Q: What does r2SCAN+rVV10 give for MgO (#225)?
A: The computed band gap is 5.78 eV.
Experiment gives it a band gap of 7.67 eV (ground-state structure, not zinc-blende).

Task: estimate the HSE06 result for SiC (P63mc (6H)).
Answer: computed band gap 2.91 eV

Q: What does dielectric-dependent hybrid r2SCAN give for TiO₂ (#141)?
A: The computed band gap is 3.89 eV.
Experimentally, TiO2 (phase not stated) has a band gap of 3.2 eV.

Task: estimate the dielectric-dependent hybrid r2SCAN result for KCl (#225).
Answer: computed band gap 9.00 eV
As measured, KCl (Fm-3m) has a band gap of 8.5 eV.

Q: What does r2SCAN+rVV10 give for LiF (#225)?
A: The computed band gap is 10.43 eV.
As measured, LiF (Fm-3m) has a band gap of 13.7 eV (rock salt, mostly low-temperature values).